DFT results

Experiment gives TiO2 (Pbcn) an optical gap of 3.18 eV (nanostructure, roughly, taken as an indirect gap, at an unstated temperature, by EELS and diffuse reflectance, on a nanocrystalline powder). Calculations on a substitutional Pd impurity at the Ti site in TiO2-II (space group Pbcn, no. 60) (on 1 of 8 sublattice sites) with HSEsol yield a calculated maximum bandgap in the neighbourhood of the Fermi energy of 2.662 eV and a calculated energy gap between occupied and unoccupied states of 2.662 eV. Calculations on neutral interstitial O in phase V Na2SO4 (supercell size: 28 atoms) with HSE06@PBE yield a calculated maximum bandgap in the neighbourhood of the Fermi energy of 5.867 eV and a calculated energy gap between occupied and unoccupied states of 5.867 eV. With HSE06@PBE, we obtain for a neutral S-on-Te antisite (site 1 of 2) in InGa3Te2S2 (space group P3m1) (32-atom cell) a calculated maximum bandgap in the neighbourhood of the Fermi energy of 0.560 eV and a calculated energy gap between occupied and unoccupied states of 0.560 eV. In the lab, ZnGeN2 (Pna21) shows a band gap of 3.4 eV (vapor-liquid-solid grown, photoluminescence). Calculations on a neutral Ge monovacancy in ZnGeN2 (space group R-3m, no. 166) (supercell size: 28 atoms) with PBEsol+D3 (remark: doubtful: the moment doesn't fit the electron count, so bands are partly filled on this k-mesh) yield a calculated maximum bandgap in the neighbourhood of the Fermi energy of 1.389 eV and a calculated energy gap between occupied and unoccupied states of 0.000 eV. With GGA-PBE, we obtain for Sn substituting for P in TaPO5 (space group C2/c) (1 in 4) a calculated maximum bandgap in the neighbourhood of the Fermi energy of 2.822 eV and a calculated energy gap between occupied and unoccupied states of 0.860 eV. In the lab, SiO2 (amorphous, fused silica) shows a band gap of 9.0 eV (298 K). Calculations on alpha-cristobalite SiO2 (space group P41212, no. 92) with PBE0@PBE yield a calculated maximum bandgap in the neighbourhood of the Fermi energy of 8.193 eV and a calculated energy gap between occupied and unoccupied states of 8.193 eV. With HSE06@PBE, we obtain for a neutral Te vacancy (site 4 of 4) in a sheet of BiSbSeTe2 (20-atom cell) a calculated maximum bandgap in the neighbourhood of the Fermi energy of 0.560 eV and a calculated energy gap between occupied and unoccupied states of 0.560 eV. Measurements on Mg0.5Zn0.5O (alloy, P63mc) find a band gap of 4.5 eV (film). Calculations on ordered Mg0.5Zn0.5O (space group P3m1, no. 156) with PBEsol+D3(BJ) yield a calculated maximum bandgap in the neighbourhood of the Fermi energy of 1.625 eV and a calculated energy gap between occupied and unoccupied states of 1.625 eV. With HSE03, we obtain for W2Mo2S7Se (space group Cm, no. 8) a calculated maximum bandgap in the neighbourhood of the Fermi energy of 1.185 eV and a calculated energy gap between occupied and unoccupied states of 1.185 eV. Measurements on undoped KCl (Fm-3m) find a band gap of 8.2 eV. With revPBE, we obtain for a substitutional S impurity at the Cl site in B1 KCl (on 1 of 16 sublattice sites) a calculated maximum bandgap in the neighbourhood of the Fermi energy of 4.131 eV and a calculated energy gap between occupied and unoccupied states of 0.000 eV. As measured, undoped InGaO3 (β-Ga2O3 type, C2/m) has a band gap of 3.3 eV (approximate). With r²SCAN, we obtain for Si substituting for Ga in InGaO3 (space group R3c) (1 in 8) a calculated maximum bandgap in the neighbourhood of the Fermi energy of 2.230 eV and a calculated energy gap between occupied and unoccupied states of 0.000 eV. In the lab, undoped Ta2O5 (phase not stated) shows a band gap of 4.2 eV (300 K). Calculations on a neutral Ta interstitial in Ta2O5 (space group Cmmm) (28-atom cell) with GGA-PBE yield a calculated maximum bandgap in the neighbourhood of the Fermi energy of 1.883 eV and a calculated energy gap between occupied and unoccupied states of 0.000 eV. Calculations on a substitutional C impurity at the As site in Li4Zn4AsP3 (space group P-43m, no. 215) (on 1 of 4 sublattice sites) with r2SCAN+rVV10 yield a calculated maximum bandgap in the neighbourhood of the Fermi energy of 1.383 eV and a calculated energy gap between occupied and unoccupied states of 0.000 eV. In experiments on undoped GeO2 (hexagonal, quartz type, P3121), the band gap is 6.6 eV. Calculations on a substitutional Bi impurity at the Ge site in α-quartz GeO2 (11.1% Bi substitution) with GGA-PBEsol yield a calculated maximum bandgap in the neighbourhood of the Fermi energy of 1.911 eV and a calculated energy gap between occupied and unoccupied states of 0.080 eV. As measured, MgZn2O3 (alloy, P63mc) has a band gap of 3.99 eV (film, optical transmission). Calculations on a substitutional Ag impurity at the Mg site in MgZn2O3 (space group P-3m1, no. 164) (in-plane biaxial strain of +3%, (0001) orientation (pseudocubic {111}), 1-in-4 substitution) with GGA-PBEsol yield a calculated maximum bandgap in the neighbourhood of the Fermi energy of 0.342 eV and a calculated energy gap between occupied and unoccupied states of 0.000 eV. With HSE06@PBE, we obtain for a neutral Ge-on-Si antisite (next to 2 Ge and 2 Sn) in SnGeSi4 (space group P21, no. 4) (supercell size: 24 atoms) a calculated maximum bandgap in the neighbourhood of the Fermi energy of 0.965 eV and a calculated energy gap between occupied and unoccupied states of 0.965 eV.